{"compound": "Cs2K2Te4Ti", "space_group": "C222", "method": "MACE-MPA-0 (machine-learned potential)", "volume [Å^3/atom]": 53.8}
{"compound": "Al5Ir3", "space_group": "P2/m", "method": "PBEsol", "volume [Å^3/atom]": 15.6}
{"compound": "ordered Sc0.75Al0.25N", "space_group": "Pm-3m", "system": "at 8 GPa", "method": "PBEsol", "volume [Å^3/atom]": 10.2}
{"compound": "ordered Cd0.4Hg0.6Te", "space_group": "R3m", "method": "HISS", "volume [Å^3/atom]": 34.6}
{"compound": "GaMg2SrZn", "space_group": "I4mm", "method": "PBEsol", "volume [Å^3/atom]": 23.5}
{"compound": "Ba6GeO8", "space_group": "Fm-3m", "method": "PET-OMat-S+D3(BJ) (machine-learned potential)", "volume [Å^3/atom]": 20.6}
{"compound": "CuIr2Mg3", "space_group": "Cmmm", "method": "HSE06", "volume [Å^3/atom]": 14.8}
{"compound": "AuBaGa3", "space_group": "I4mm", "method": "MS0", "volume [Å^3/atom]": 22.4}
{"compound": "FeGe3Se2Te2", "space_group": "Cm", "method": "HSE06", "remark": "not the ground state; doubtful: it relaxed to a cell whose proportions differ from the given one's by over 8%", "volume [Å^3/atom]": 24.8}
{"compound": "bcc F6S", "system": "at 8 GPa", "method": "r²SCAN+D3(BJ)", "volume [Å^3/atom]": 10.8, "experiment": "F6S (C2/m) at ambient pressure: volume 12.64 Å³/atom (diffraction)"}
{"compound": "Rb2Ga2SiGe", "space_group": "P-6m2", "system": "+2% biaxial strain in the (0001) plane", "method": "BEEF-vdW", "volume [Å^3/atom]": 32.6}
{"compound": "Be2Zn3SSe4", "space_group": "R3m", "method": "OFR2", "volume [Å^3/atom]": 19.6}
{"compound": "CaClO2Sb", "space_group": "P21/m", "system": "biaxial ε∥ = +1%, (001) plane", "method": "PBEsol+D3(BJ)", "volume [Å^3/atom]": 18.1}
{"compound": "RhSc2Sn", "space_group": "P4/mmm", "method": "optPBE-vdW", "volume [Å^3/atom]": 20.0}
{"compound": "CO2", "space_group": "Pa-3", "method": "LDA", "volume [Å^3/atom]": 12.2, "experiment": "volume 14.82 Å³/atom (150 K, diffraction)"}
{"compound": "Au2GaSrZn", "space_group": "I-4m2", "method": "r²SCAN", "volume [Å^3/atom]": 21.5}
{"compound": "Bi2LaPt", "space_group": "P4/nmm", "method": "HSE06", "volume [Å^3/atom]": 27.4}
{"compound": "AlAsB2P2", "space_group": "Imm2", "system": "at 7.5 GPa", "method": "r²SCAN", "volume [Å^3/atom]": 14.2}
{"compound": "AlB2P3", "space_group": "P3m1", "method": "r²SCAN", "volume [Å^3/atom]": 14.4}
{"compound": "AgTe2Y", "space_group": "R3m", "method": "r²SCAN+D3(BJ)", "volume [Å^3/atom]": 35.4}
{"compound": "RuB", "space_group": "Immm", "method": "vdW-DF-C09", "volume [Å^3/atom]": 10.3}
{"compound": "HfW2MoSi4", "space_group": "Pm", "method": "PBEsol", "volume [Å^3/atom]": 14.6}
{"compound": "Mo5NbTi2", "space_group": "C2/m", "method": "r²SCAN", "volume [Å^3/atom]": 15.9}
{"compound": "ScAgO2", "space_group": "P63/mmc", "system": "+1% biaxial strain in the (0001) plane", "method": "r²SCAN", "volume [Å^3/atom]": 14.1}